Computed values

Within PBE, Cd2SeTe (P-6m2) is found to have a near-Fermi-level density of states (DOS, window half-width ≈ 0.2 eV) of 0.149 states/eV per atom and a mean Fermi velocity ⟨v$_F$⟩ of 3.753 10⁵ m/s.
Within PBEsol, Ti$_5$Al$_2$C$_3$ MAX phase (-0.5% biaxial strain in the (10-10) plane) is found to have a near-Fermi-level density of states (DOS, window half-width ≈ 0.2 eV) of 0.331 states/eV per atom, a ΔE vs. the undeformed cell of 0.734 meV per atom and an average in-plane normal stress (+ tensile, − compressive) of -1.837 GPa.
BaSnZr2O6 (Pmm2) (+1% biaxial strain in the (001) plane) was studied in PET-MAD-S 1.6 (machine-learned potential), where its ΔE vs. the undeformed cell equals 2.242 meV per atom and its average in-plane normal stress (+ tensile, − compressive) equals 2.469 GPa.
Within PBEsol, ordered SnGe$_{0.5}$Si$_{1.5}$N$_4$ (Pm, no. 6) (remark: doubtful) is found to have a formation energy per atom of -0.53 eV/atom.
Within GLLB-SC, ordered Zr$_{0.75}$Ti$_{0.25}$SSe (P3m1, no. 156) is found to have a directionally averaged hole effective mass (harmonic mean) of 0.349 m0.
ordered Ga$_{0.5}$Al$_{0.5}$P (P$\bar{4}$m2, no. 115) was studied in LDA, where its lowest Γ-point phonon frequency excluding acoustic modes (imaginary reported as negative) equals 117.9 cm⁻¹.
8H-ZnS (P6$_3$mc, no. 186) (+2% biaxial strain in the (0001) plane, other dimensions held) was studied in GLLB-SC, where its computed band-gap energy equals 3.47 eV. Measurements on unstrained ZnS (8H, P63mc) find a band gap of 3.83 eV.
Within PBEsol, ordered AlAs$_{0.4}$Sb$_{0.6}$ (I$\bar{4}$m2, no. 119) (+1.5% biaxial strain in the (001) plane, other dimensions held) (remark: without LO-TO splitting) is found to have a top zone-centre optical mode of 340 cm⁻¹.
Within HSE06@PBE, Mg$_3$Zn$_3$S$_5$Se (P3m1, no. 156) (-2.25% uniaxial strain along [11-20], other dimensions held) is found to have a computed smallest direct gap of 2.870 eV.
cubic Mg$_2$Sn (at 6 GPa) was studied in r2SCAN, where its temperature of fusion (T$_{fus}$) equals 981.1 K. In experiments on Mg2Sn (Fm-3m) at ambient pressure, the melting point is 775 °C.
Within r²SCAN+rVV10, LiInO$_2$ (I4$_1$/amd, no. 141) is found to have a volume of 10.8 Å³/atom.
Within SCAN, L12 VPd$_3$ is found to have a total magnetic moment per atom of 0.32 Bohr magnetons per atom.
Within PBE+U, La$_2$TiBiO$_6$ (R3, no. 146) is found to have a max. atomic spin moment m$_s$ of 0.451 Bohr magnetons.
Within HSEsol, KBa$_4$P$_3$O (I4/mcm, no. 140) is found to have a computed band-gap energy of 1.92 eV.
Within SevenNet-0 (machine-learned potential), CaCdHg$_6$S$_8$ (P$\bar{4}$2m, no. 111) (at 2 GPa) is found to have a volume of 26.5 Å³/atom.
C14 TiFe$_2$ (-2% biaxial strain in the (11-20) plane) was studied in PBEsol, where its total magnetic moment per atom equals 0.36 Bohr magnetons per atom.
In2GaAlO6 (P-6m2) (+3% biaxial strain in the (11-20) plane, other dimensions held) was studied in PBE, where its average in-plane normal stress (+ tensile, − compressive) equals 10.25 GPa.
ordered ZnS$_{0.75}$Se$_{0.25}$ (P3m1, no. 156) (+1% biaxial strain in the (0001) plane) was studied in PET-OMat-S (machine-learned potential), where its volume equals 21.3 Å³/atom.
Within PBE+D3(BJ), ordered MgSn$_{0.5}$Ge$_{0.5}$O$_3$ (R3, no. 146) (-1% biaxial strain in the (11-20) plane) is found to have a CBM effective mass of 0.32 m0.
Within PET-OMAD-S (machine-learned potential), Y2ScGaAlN5 (Cm) (+1.5% uniaxial strain along [100], other dimensions held) is found to have a ΔE vs. the undeformed cell of 2.571 meV per atom and a σ$_{uniaxial}$ (tensile > 0) of 4.710 GPa.
Within PBE, Tb$_2$Fe$_{14}$Ga$_3$C$_2$ (C2/m, no. 12) is found to have an a-axis length of 9.737 Å, a lattice parameter b of 8.560 Å, a c-axis lattice parameter of 6.513 Å and an interaxial angle β in the conventional cell of 98.70 deg.
Within HSE06@PBE, ordered In$_2$Si$_{0.5}$Ge$_{1.5}$O$_7$ (R$\bar{3}$m, no. 166) is found to have a computed band-gap energy of 2.75 eV.
ZrRu$_3$C (Pm$\bar{3}$m, no. 221) (at 4 GPa) was studied in PBE+rVV10L, where its volume equals 13.4 Å³/atom.
Within rSCAN, CaAl2TiO6 (R32) is found to have a computed smallest direct gap of 2.485 eV.
Sc2InGaN4 (I4/mmm) (+3% biaxial strain in the (001) plane, other dimensions held) was studied in PBE, where its ΔE vs. the undeformed cell equals 23.76 meV per atom and its average in-plane normal stress (+ tensile, − compressive) equals 10.45 GPa.
Within GFN1-xTB (tight binding), ordered Ge$_{0.125}$Si$_{0.875}$ (Cmm2, no. 35) (at 1.5 GPa) is found to have a volume of 23.0 Å³/atom.
Within PET-OMAD-S (machine-learned potential), nitratine (NaNO$_3$) (-0.75% biaxial strain in the (11-20) plane) is found to have a volume of 12.4 Å³/atom. In experiments on unstrained NaNO3 (R-3c), the volume is 12.48 Å³/atom (293 K, diffraction).
ZrSi$_3$O$_8$ (P3m1, no. 156) was studied in MACE-MPA-0 (machine-learned potential), where its volume equals 20.3 Å³/atom.
Within vdW-DF-C09, CaAl$_2$HfO$_6$ (R32, no. 155) (remark: doubtful: it includes the strain energy of another functional's geometry) is found to have a formation energy per atom of -3.47 eV/atom.
RuNi (P4/mmm, no. 123) (+1.5% uniaxial strain along [100]) was studied in LDA, where its near-Fermi-level density of states (DOS, window half-width ≈ 0.2 eV) equals 1.330 states/eV per atom, its mean Fermi velocity ⟨v$_F$⟩ equals 3.870 10⁵ m/s, its ΔE vs. the undeformed cell equals 2.163 meV per atom and its σ$_{uniaxial}$ (tensile > 0) equals 3.692 GPa.
Within PBEsol, Sc$_2$AlN$_3$ (P4/mmm, no. 123) is found to have an a-axis length of 3.088 Å, a c-axis lattice parameter of 13.02 Å, a calculated density of 4.253 g cm⁻³ and a mean NN distance of 2.121 Å.
Within PBE, YFe$_4$Al$_8$ (I4/mmm, no. 139) is found to have a computed band-gap energy of 0.00 eV.